Calculated properties

r2SCAN gives K2BaBr6 (space group P4/mmm) a calculated band gap of 1.98 eV.

r²SCAN+rVV10 gives Pt₃Th₃As₄ (space group Imm2, #44) a calculated band gap of 0.00 eV.

HSE06 predicts that baddeleyite-type LuOF has a calculated band gap of 6.38 eV.

r²SCAN+D4 predicts that H2Si2O3 (space group R-3) has a calculated band gap of 6.93 eV.

In the lab, Ta2PdS6 (C2/m) shows a band gap of 0.82 eV (nanostructure, 3 layers). HSE06 predicts that Ta₂PdS₆ (space group C2/m, #12) has a calculated band gap of 0.31 eV.

r2SCAN gives ReLaB₄ (space group Cmmm, #65) a calculated band gap of 0.00 eV.

Experiment gives Co2O3 (phase not stated) a band gap of 1.8 eV (approximate value). r²SCAN+U predicts that Co₂O₃ (space group Pm, #6) has a calculated band gap of 1.04 eV.

HSE06 predicts that PbLi₂F₆ (space group P-31m, #162) has a calculated band gap of 5.56 eV.